DFT results

Crystal; Space group; System; measured; Theory; Remark; Result
InGa5N6; Cm, No. 8; +1.5% equibiaxial strain in (001); -; DFT (PBEsol); -; volume 12.2 Å^3/atom
rhombohedral Bi; -; -1% equibiaxial strain in (0001); -; DFT (PBEsol); -; minimum optical phonon frequency ω_min at the Γ point (imaginary modes negative) 70.57 cm^-1
HfSnO4; P-4m2, No. 115; -; -; GW (G0W0@LDA); -; calculated band-gap energy 3.37 eV
GaAlAs2; P3m1; +2% biaxial strain in the (0001) plane, other dimensions held; -; GFN1-xTB (tight binding); without LO-TO splitting; highest-frequency Γ mode without LO–TO splitting 305 cm^-1
PbGeP2; R3m, No. 160; -; -; rev-vdW-DF2; -; volume 27.7 Å^3/atom
1T-CrSe2; -; -0.75% equibiaxial strain in (0001); -; rev-vdW-DF2; -; volume 19.6 Å^3/atom
AlSiGeTaO8; I-4m2, No. 119; -; -; r2SCAN meta-GGA; -; me* 1.10 m0
CsFe2P6O18; Cm, No. 8; -; -; PBE+U; -; net magnetization 0.33 μ_B/atom
GeSiO4; C2; -; -; DFT (PBE); doubtful; hole effective mass mh* harmonically averaged over directions 3.528 m0
ordered Mg0.4Cd0.2Zn0.4Te; Imm2, No. 44; -; -; r2SCAN meta-GGA; -; me* 0.15 m0
BaMoS3; P6_3/mmc, No. 194; -; -; DFT (PBEsol); -; volume 22.0 Å^3/atom
AlMoCo6; P-6m2, No. 187; -; -; EAM (force field); -; volume 12.3 Å^3/atom
ordered Sn0.5Ge0.25Si0.25; Pmm2, No. 25; -; -; DFT (PBE); -; volume 29.2 Å^3/atom
rhombohedral In2O3; -; -; volume = 12.61 Å³/atom (diffraction); CHGNet 0.3.0 (machine-learned potential); -; volume 13.3 Å^3/atom
ordered NbAs0.25P0.75; Cm, No. 8; -0.8% equibiaxial strain in (100); -; DFT (PBE); doubtful; density of states within about 0.2 eV of the Fermi energy 0.161 states/eV per atom
Cs2Ni2Cl3I3; Cm; +1% uniaxial strain along [001], other dimensions held; -; CHGNet 0.3.0+D3(BJ) (machine-learned potential); doubtful; "strain energy per atom 0.309 meV atom⁻¹; σ (uniaxial, tension positive) 0.311 GPa"
AuTlO2; R-3m, No. 166; -; -; revPBE+D3(BJ); -; volume 14.6 Å^3/atom
Ge3SiO8; C2/m; -; -; r2SCAN meta-GGA; -; calculated Eg^dir 2.992 eV
Mn3FeCr8O16; Cm, No. 8; -; -; r2SCAN meta-GGA; -; net magnetization 0.04 μ_B/atom
NbPt3SSe7; Pm, No. 6; -; -; PBE+D3(BJ); -; average Nb-site bond length (6 nearest neighbors) 2.613 Å
D022 TaAl3; I4/mmm; +2% uniaxial strain along [001], other dimensions held; unstrained TaAl3 (I4/mmm): band gap = 0 eV (metallic, no gap); vdW-DF-C09; -; calculated band-gap energy 0.00 eV
Fe3Co2Ni; Cmmm, No. 65; -1% equibiaxial strain in (001); -; DFT (PBE); -; net magnetization 2.05 μ_B/atom
ordered MoVS3.5Te0.5; P3m1, No. 156; -; -; PBE+D3(BJ); -; enthalpy of formation -0.88 eV/atom
PbZrO3; Amm2, No. 38; under uniaxial strain of +0.75% in the [010] direction; unstrained PbZrO3 (Amm2): volume = 14.36 Å³/atom (diffraction); DFT (PBEsol); -; volume 14.5 Å^3/atom
Cr4C3N; Pm-3m; on the lattice of Nb4C3N; -; LAK; -; "density of states within about 0.2 eV of the Fermi energy 0.458 states/eV per atom; spin polarization P close to the Fermi level 93.12 %; maximum site-projected spin moment 2.808 μ_B"
W2Mo; Fmmm; +3% uniaxial strain along [100]; -; DFT (PBE); -; "longest W–neighbour distance in the first coordination sphere 2.768 Å; mean lateral strain ε_lat -0.829 %"
fluorite CdF2; Fm-3m, No. 225; at the lattice parameters of CaF2; -; r2SCAN+D3(BJ); -; hole effective mass mh* harmonically averaged over directions 2.725 m0
K2PO3F; Pnma, No. 62; under uniaxial strain of +1.2% in the [100] direction; -; PET-OMat-S (machine-learned potential); -; "strain energy per atom 0.214 meV atom⁻¹; σ (uniaxial, tension positive) 0.326 GPa"
CuInCl4; P2/m, No. 10; -; -; PET-OMAD-S+D3(BJ) (machine-learned potential); without LO-TO splitting; highest-frequency Γ mode without LO–TO splitting 291 cm^-1
Zn4SSe2Te; P3m1; -; -; DFT (PBEsol); doubtful: the gap is so narrow that the bands may be inverted; me* 0.10 m0
PdNiSi2; P2_1/m, No. 11; -0.75% equibiaxial strain in (001); -; rSCAN; -; density of states within about 0.2 eV of the Fermi energy 0.303 states/eV per atom
Cs2LiScCl6; R-3m; +1.2% biaxial strain in the (10-10) plane; unstrained Cs2LiScCl6 (R-3m): volume = 27.66 Å³/atom (diffraction); DFT (PBEsol); -; volume 27.1 Å^3/atom